Calculations on Rh2ZnGe2 (rhodium zinc germanide) (#164) with DFT (r2SCAN) yield a theoretical band gap of 0.00 eV.
With hybrid DFT (HSE06), we obtain for AlCuSiTe4 (#82) a theoretical band gap of 1.46 eV.
With hybrid DFT (HSE06), we obtain for GdHf6NbO16 (P1) a theoretical band gap of 4.60 eV.
Calculations on Pb2HfO4 (lead hafnium oxide) (#135) with DFT (r2SCAN) yield a theoretical band gap of 2.73 eV.
With hybrid DFT (HSE06), we obtain for MgHo2GeO6 (#26) (remark: 4f levels left out) a theoretical band gap of 4.35 eV.
With hybrid DFT (HSE06), we obtain for Y6IrO12 (yttrium iridium oxide) (#148) a theoretical band gap of 2.20 eV.
With r2SCANh, we obtain for OsTeS (#198) a theoretical band gap of 0.93 eV.
Experiment gives KTaN2 (Pbca) a band gap of 2.5 eV (powder, diffuse reflectance). With DFT (r2SCAN), we obtain for KTaN2 (potassium tantalum nitride) (#122) a theoretical band gap of 3.07 eV.
Calculations on LiSbN2 (#141) with hybrid DFT (HSE06) yield a theoretical band gap of 1.98 eV.
With DFT (r2SCAN), we obtain for BiReO5 (bismuth rhenium oxide) (#19) a theoretical band gap of 2.89 eV.
Calculations on BaMg4Te5 (P213) with r2SCAN+rVV10 yield a theoretical band gap of 2.83 eV.
Calculations on TbS3H3 (#176) with hybrid DFT (HSE06) (remark: 4f levels left out) yield a theoretical band gap of 3.16 eV.
Experimentally, BaTa2O6 (orthorhombic) has a band gap of 4.1 eV. With DFT (r2SCAN), we obtain for BaTa2O6 (Pmma) a theoretical band gap of 3.07 eV.
With r2SCAN+U+rVV10, we obtain for Co8(HPO2Cl)(H2PO2)7Cl8·8H2O (P1) a theoretical band gap of 3.67 eV.
Calculations on CuAlSiSe4 (I-4) with DFT (r2SCAN) yield a theoretical band gap of 2.37 eV.
Calculations on irarsite (IrAsS) (#198) with hybrid DFT (HSE06) yield a theoretical band gap of 2.43 eV.
Calculations on PdHfS2 (palladium hafnium sulfide) (#156) with hybrid DFT (HSE06) yield a theoretical band gap of 1.41 eV.
Calculations on CaBe3O4 (calcium beryllium oxide) (#40) with hybrid DFT (HSE06) yield a theoretical band gap of 5.64 eV.
With hybrid DFT (HSE06), we obtain for Sr2Li3SbO6 (#70) a theoretical band gap of 4.70 eV.
With hybrid DFT (HSE06), we obtain for FeNiP6 (iron nickel phosphide) (#12) a theoretical band gap of 0.00 eV.
Calculations on K2MgTiS4 (potassium magnesium titanium sulfide) (#70) with hybrid DFT (HSE06) yield a theoretical band gap of 3.25 eV.
Calculations on ordered Hg0.5Cd0.5S (#156) with an optimally tuned hybrid with spin-orbit coupling yield a theoretical band gap of 1.45 eV.
With r2SCAN+rVV10, we obtain for BaCuInS3 (barium copper indium sulfide) (#31) a theoretical band gap of 0.67 eV.
Calculations on Si3SbBr (#156) with HSE06 with spin-orbit coupling yield a theoretical band gap of 1.28 eV.
Experimentally, B2O3 (amorphous) has an optical gap of 7.2 eV (UV absorption edge). With optB86b-vdW, we obtain for B2O3 (boron oxide) (#148) a theoretical band gap of 4.46 eV.
Calculations on Sr2Pa3Hf5N10 (strontium protactinium hafnium nitride) (#12) (no spin) with DFT (r2SCAN) yield a theoretical band gap of 0.00 eV.
With hybrid DFT (HSE06), we obtain for MgZn5O6 (magnesium zinc oxide) (#5) a theoretical band gap of 2.80 eV.
Calculations on Lu2HfS5 (P-1) with hybrid DFT (HSE06) yield a theoretical band gap of 2.58 eV.
Calculations on Ga2Hf5N3 (gallium hafnium nitride) (#166) with DFT (r2SCAN) yield a theoretical band gap of 0.00 eV.
Calculations on MgFeSi2N4 (P21) with hybrid DFT (HSE06) yield a theoretical band gap of 3.68 eV.
With DFT (r2SCAN), we obtain for YSe2H (#31) a theoretical band gap of 2.53 eV.
With hybrid DFT (HSE06), we obtain for NiSeO4 (nickel selenate) (#63) a theoretical band gap of 4.37 eV.